Computed values

Crystal, Symmetry, Theory, Volume [Å³ per atom], experiment
RbPd2Tl, Cmmm, DFT-r2SCAN, 30.6, -
PbGeTeS, R3m, DFT-PBE, 28.1, -
ZrO2, I4/mmm, DFT-PBE, 9.9, ZrO2 (P21/c): volume = 11.88 Å³/atom (diffraction)
BaCaPb, Pnma, r2SCAN+rVV10, 38.2, -